Computed values

We ran PET-OMat-S (machine-learned potential) on Ag2In2GaSn3 (space group C222) (-1% biaxial strain in the (100) plane) (remark: doubtful: it relaxed to a cell whose proportions differ from the given one's by over 8%) and found that its E(ε) − E(0) is 0.560 meV per atom and its ⟨σ_∥⟩ (tension positive) is -0.389 GPa.
We ran DFT-PBEsol on ordered ZnS0.75Te0.25 (space group Pm) and found that its B_0 is 68 GPa.
When NbB2 (niobium diboride) (space group R-3m) is calculated with RPA@r²SCAN, the formation energy per atom is -0.67 eV/atom. As measured, NbB2 (P6/mmm) has a formation enthalpy of -0.8678 eV/atom (298 K).
We ran DFT-r2SCAN on MoSr3S6 (space group C2/m) and found that its ρ is 3.566 g/cm3, its average distance from each atom to its closest neighbor is 2.561 Å, its cell parameter a is 11.88 Å, its cell length b is 7.033 Å, its unit cell dimension c is 7.256 Å and its β (conventional cell) is 122.2 degrees.
When PdTe (palladium monotelluride) (space group Fm-3m) is calculated with PET-OMAD-S (machine-learned potential), the Hill shear modulus is 28.00 GPa, the E_VRH is 77.40 GPa, the relative energy E_rel (reference: P63/mmc structure) is 97.02 meV per atom and the VRH Poisson's ratio is 0.382.
When Co3N (space group P6322) (-1.5% biaxial strain in the (11-20) plane) is calculated with DFT-HSE06, the net magnetization is 1.00 μB/atom.
When A15 AuV3 (space group Pm-3n) (+0.75% (111) biaxial strain) is calculated with DFT-HSE06, the calculated band gap E_g is 0.00 eV. Measurements on unstrained AuV3 (A15, Pm-3n) find a band gap of 0 eV (a metal, no gap).
We ran DFT-r2SCAN on Fe2Co7Pt3 (space group Cm) (-1% biaxial strain in the (001) plane) and found that its net magnetization is 1.63 μB/atom.
We ran DSH on Al2Ga5InAs8 (space group C2) (under 3 GPa) and found that its calculated minimum vertical band gap is 1.890 eV.
When Cd2Sn4S3Te3 (space group P2/m) is calculated with B3PW91 (remark: doubtful), the calculated band gap E_g is 0.49 eV.
We ran SevenNet-l3i5 (machine-learned potential) on TiZrHf6N2 (space group P4/mmm) and found that its formation energy per atom is -0.72 eV/atom.
We ran PBEsol+DMFT on AlPt6Cr (space group P4/mmm) (at the lattice parameters of CrPt6In) and found that its largest lasting magnetic moment of any d shell in the paramagnetic regime is 3.598 μ_B and its largest instantaneous d-shell magnetic moment is 3.830 μ_B.
When NaYBaSe3 (space group Cmcm) is calculated with DFT-r2SCAN, the formation energy per atom is -1.99 eV/atom.
We ran DFT-HSE06 on SnPtSe3 (space group C2/m) (shear strain of +1.8% between the [100] and [010] directions) and found that its calculated minimum vertical band gap is 1.608 eV.
When CuOsC5N6O (space group I4mm) is calculated with DFT-r2SCAN, the volume is 21.2 Å³/atom.
We ran DFT-r2SCAN on Ag3AsS4 (silver thioarsenate) (space group Pmn21) (under 0.5 GPa) and found that its volume is 22.1 Å³/atom. As measured, Ag3AsS4 (Pmn21) at ambient pressure has a volume of 22.33 Å³/atom (diffraction).
We ran DFT-PBEsol on AuAg (space group P21/m) (remark: doubtful) and found that its avg. Fermi velocity v_F is 10.79 10⁵ m/s.
We ran vdW-DF-C09 on In3AgSb2Te2 (space group P-4m2) and found that its volume is 34.7 Å³/atom.
We ran HSE06+D3(BJ) on C6H14N2Te10 (space group P-1) (-0.8% uniaxial strain parallel to [100]) and found that its calculated band gap E_g is 1.25 eV.
When W2Co2NiRh (space group C2) (-1.6% biaxial strain in the (001) plane) is calculated with DFT-HSE06, the calculated band gap E_g is 0.00 eV.
We ran AM05 on vacancy-ordered double perovskite rubidium hexachlorostannate and found that its B_0 is 9 GPa.
We ran DFT-r2SCAN on ordered AlTe0.5S0.5 (space group P4/mmm) and found that its density of states within about 0.2 eV of the Fermi energy is 0.329 states/eV per atom and its avg. Fermi velocity v_F is 8.826 10⁵ m/s.
We ran DFT-HSE06 on ordered Cd0.75Hg0.25Se (space group R3m) and found that its volume is 29.1 Å³/atom.
When MgCdSe2 (space group P-4m2) is calculated with AM05, the B_0 is 47 GPa.
We ran GFN1-xTB (tight binding) on SnGeSi10 (space group P3m1) and found that its Hill shear modulus is 36.97 GPa, its E_VRH is 95.98 GPa, its C11 is 131.7 GPa, its C12 is 56.45 GPa, its C13 is 45.85 GPa and its C33 is 153.2 GPa.
When NiBa4SbO8 (space group Cmmm) is calculated with B3PW91, the maximum site-projected spin moment is 1.033 μ_B.
We ran SevenNet-l3i5 (machine-learned potential) on AlB2-type ZrB2 (space group P6/mmm) (-2% uniaxial strain along [0001]) and found that its E(ε) − E(0) is 4.962 meV per atom and its uniaxial stress σ (positive in tension) is -7.768 GPa.
We ran DFT-HSE06 on Cu2GeSe3 (copper germanium selenide) (space group Cc) and found that its calculated minimum vertical band gap is 0.498 eV. Experiment gives it a band gap of 0.81 eV (300 K, optical absorption edge).
When ordered SnS1.5Se0.5 (space group C2/m) is calculated with MACE-MPA-0+D3(BJ) (machine-learned potential), the energy relative to the ordered Cm structure is -2.637 meV per atom.
We ran BEEF-vdW on SrB2S4 (space group Cccm) and found that its B_0 is 42 GPa.
When W2VSnSe8 (space group P3m1) is calculated with r²SCAN+rVV10, the volume is 22.3 Å³/atom.
When TlMoBr6 (space group Fm-3m) is calculated with DFT-r2SCAN, the formation energy per atom is -0.72 eV/atom.